Calculated properties

Calculations on Ho₂RhCu (space group No. 11) with r²SCAN+rVV10, from the Fermi surface yield an average plasma frequency of 4.18 eV. Calculations on Ba3Ta6Si4O26 (space group P-62m) with r²SCAN (on a learned potential's structures, which DFT didn't relax again where its forces were small, with any size correction from that potential's own relaxations) (remark: here with no correction for the supercell's size) yield an oxygen vacancy migration energy for three-dimensional diffusion of 2.90 eV. Calculations on MnGa7Ta8F48 (space group P1) with PBE0 (remark: the magnetic order is undecided) yield a net spin moment of 0.09 Bohr magnetons per atom. Calculations on the (11-20) facet of CuPt-ordered GaAlAs₂ (space group No. 160) with the study of adsorption in HSE06+D4 (starting from r²SCAN's structures) yield an adsorption energy E_ads of CO calculated using HSE06 with the D4 dispersion correction of -0.69 eV, an adsorption energy E_ads of NH₃ calculated using HSE06 with the D4 dispersion correction of -1.74 eV and a HSE06+D4 adsorption energy difference (CO minus NH₃) of 1.05 eV. With r²SCAN+rVV10, we obtain for the (110) surface of Al (space group Fm-3m) a work function Φ of 4.07 eV. As measured, it has a work function of 4.3 eV (fcc, (110) face, ultraviolet photoemission). With QSGW with the vertex, we obtain for CsK₂Au₃Sb₂ (space group No. 166) an Eg (QSGW with vertex corrections) of 1.80 eV and a lowest direct QP bandgap (QSGW incl. vertex correction) of 1.94 eV. Calculations on the (171) facet of La₂Sn₅ (space group No. 65) with r²SCAN yield a γ_surf of 0.62 J/m^2. Calculations on Dy3TeSe2 (space group Immm) with r²SCAN+rVV10 yield a volumetric mass density of 8.56 g cm⁻³ and a DOS(EF) of 0.485 per eV per atom. Calculations on SrGaSiH (space group No. 156) with an optimally tuned hybrid (PBE-based) yield a tuned percentage of short-range HF exchange of 9.9 % and a quadratic spread of the Wannier function used to tune the functional of 4.81 Å². With r²SCAN, we obtain for SrFe₃₁ (space group No. 225) a rigidity modulus of 42 GPa and a modulus of elasticity in tension of 115 GPa. With LDA, we obtain for V₈GaC₄ (space group No. 12) a volumetric mass density of 6.28 g cm⁻³, an energy above the lowest-energy combination of other phases of 33 meV/atom and a DOS(EF) of 0.77 per eV per atom. With HSE, we obtain for CdGeN2 (space group Pna21) a calculated electronic band gap of 2.27 eV.